Calculated properties

Sc<sub>4</sub>Se<sub>3</sub>STe<sub>2</sub> (C2), +1% biaxial strain in the (010) plane; HSE06 hybrid DFT; computed energy band gap 1.6 eV
Cu<sub>2</sub>VS<sub>4</sub> (P-42m); optB88-vdW; electronic density of states near the Fermi level (within about 0.2 eV) 0.801 states/eV per atom; G<sub>Hill</sub> 12.10 GPa; VRH Young's modulus 31.80 GPa; single-crystal elastic constant C11 91.19 GPa; single-crystal elastic constant C12 14.01 GPa; single-crystal elastic constant C13 13.44 GPa
SrH<sub>2</sub>PbO<sub>2</sub>BrCl (Cm), +1% uniaxial strain along [100]; HSE06 hybrid DFT; computed energy band gap 4.4 eV
Cd<sub>3</sub>HgO<sub>4</sub> (Pm-3m); HSE06 hybrid DFT; computed energy band gap 0.0 eV
NaHf<sub>2</sub>N<sub>3</sub> (P-3m1), +0.5% biaxial strain in the (0001) plane; DFT (PBEsol) (remark: without LO-TO splitting); maximum zone-center phonon frequency (no LO-TO splitting) 629 cm-1
Cu2InMnSe4 (I-42m); DFT-LDA; net magnetic moment μ 0.5 μB per atom
AgCuSc2Se4 (I-42m), +0.75% uniaxial strain along [001]; PET-OMAD-S (machine-learned potential); cell volume per atom 25 Å³ per atom
Rb2CdCl2Br2 (I4/mmm); DFT-LDA; static ε<sub>r</sub> 9
InRhTe<sub>2</sub> (R-3m), on the lattice of AuRhTe2; HSE06 hybrid DFT; computed energy band gap 0.0 eV
KRbCaZn<sub>2</sub>Se<sub>4</sub> (Cm); SevenNet-l3i5+D3(BJ) (machine-learned potential) (remark: without LO-TO splitting); maximum zone-center phonon frequency (no LO-TO splitting) 237 cm-1
CaCu<sub>4</sub>Tl (F-43m); MACE-MPA-0 (machine-learned potential); G<sub>Hill</sub> 31.58 GPa; VRH Young's modulus 82.53 GPa; single-crystal elastic constant C11 104.7 GPa; single-crystal elastic constant C12 54.36 GPa; single-crystal elastic constant C44 36.77 GPa; Poisson's ratio (Hill) 0.307
Al<sub>2</sub>SSe<sub>2</sub> (Imm2); HSE06 hybrid DFT; E<sub>form</sub> -1.0 eV/atom
HfPdGe (P-6m2); HSE06 hybrid DFT; electronic density of states near the Fermi level (within about 0.2 eV) 0.304 states/eV per atom; mean Fermi velocity ⟨v<sub>F</sub>⟩ 6.567 10⁵ m/s
CsInZrF<sub>6</sub> (C2); SCAN0; computed energy band gap 5.8 eV
Lu<sub>2</sub>Nb<sub>2</sub>S<sub>3</sub>O<sub>5</sub> (P1); DD-RSH-CAM; computed energy band gap 2.7 eV
Y<sub>2</sub>Ag<sub>2</sub>Ga (Cmmm), on the lattice of Y2Cu2Ga; HSE06 hybrid DFT (remark: without LO-TO splitting); maximum zone-center phonon frequency (no LO-TO splitting) 223 cm-1
PbGe8C (R3m); GFN1-xTB (tight binding); cell volume per atom 23 Å³ per atom
Ag<sub>2</sub>Cu (P4/mmm); DFT (PBEsol); ρ<sub>ph</sub>(300 K) in the ab plane 2.364 uOhm cm; phonon-limited resistivity along the c axis at 300 K 2.280 uOhm cm; λ 0.151; electronic mean free path at T = 300 K 37.01 nm
Cs<sub>2</sub>K<sub>2</sub>Mg<sub>4</sub>SbAs<sub>3</sub> (I4mm), +0.75% biaxial strain in the (001) plane; HSE06 hybrid DFT; computed energy band gap 1.6 eV
Ti3Sn (Pmmn), on the lattice of Ti3Al; r2SCAN meta-GGA; ρ(300 K) 95 uOhm cm
Sn2GeSi9 (P3m1), +1.2% uniaxial strain along [0001]; r2SCAN meta-GGA; minimum optical phonon frequency ω<sub>min</sub> at the Γ point (imaginary modes negative) 42.45 cm-1
SbN<sub>2</sub>Se<sub>2</sub> (C2/m); r2SCAN+D3(BJ); cell length a 6.670 Å; cell length b 3.824 Å; lattice parameter c 10.02 Å; mass per unit volume 4.032 g cm⁻³; average nearest-neighbor distance ⟨d<sub>NN</sub>⟩ 2.095 Å; average distance from Se to its 3 nearest neighbors 2.765 Å
Cd3ZnSe4 (R3m), on the lattice of Cd3ZnS4; DFT (PBEsol) (remark: doubtful); average electronic part of the relative permittivity 7.666; polarization-averaged long-wavelength refractive index 2.769
Rb<sub>2</sub>SnF<sub>2</sub>Cl<sub>4</sub> (C2/m), on the lattice of Rb2GeF2Cl4; DFT (PBEsol) (remark: without LO-TO splitting); maximum zone-center phonon frequency (no LO-TO splitting) 516 cm-1
CZSiS (Cu<sub>2</sub>ZnSiS<sub>4</sub>) (Pmn2<sub>1</sub>), +1.5% uniaxial strain along [001]; DFT (PBEsol); minimum optical phonon frequency ω<sub>min</sub> at the Γ point (imaginary modes negative) 64.92 cm-1; average electronic part of the relative permittivity 7.719; polarization-averaged long-wavelength refractive index 2.778
NaAsTi<sub>2</sub>O<sub>6</sub> (C2/m); HSE06 hybrid DFT; computed energy band gap 3.2 eV
In<sub>2</sub>B<sub>2</sub>O<sub>4</sub>SeS (Cm); AK13; computed min. direct gap 2.407 eV
defect stannite zinc indium selenide; RS-DDH; computed energy band gap 1.8 eV [lab value: ZnIn2Se4 (I-42m): band gap = 1.82 eV (film, 293 K, optical absorption)]
LaAsO3 (R3m); DFT (PBEsol); minimum optical phonon frequency ω<sub>min</sub> at the Γ point (imaginary modes negative) 105.3 cm-1; lattice thermal conductivity at 300 K, averaged over x, y and z 2.398 W/mK; κ<sub>L</sub> (⊥ c, 300 K) 2.649 W/mK; c-axis κ<sub>lat</sub> at 300 K 1.897 W/mK; directionally averaged lattice thermal conductivity at 300 K without isotope scattering 2.399 W/mK; average electronic part of the relative permittivity 3.461
Ti<sub>6</sub>In<sub>2</sub>N (Fm-3m); PBEsol+DMFT; largest local d moment surviving at long times in the paramagnet 0.295 μ_B; maximum instantaneous local moment of a d shell 1.653 μ_B; quasiparticle mass renormalization 1.345
AuCoS2 (R-3m); SevenNet-l3i5 (machine-learned potential); E<sub>form</sub> -0.4 eV/atom
Mo2Mn3Si (R-3m); r2SCAN meta-GGA; electronic density of states near the Fermi level (within about 0.2 eV) 0.684 states/eV per atom; spin polarisation near the Fermi level 58.29 %; largest single-site spin moment (m<sub>max</sub>) 1.862 μ_B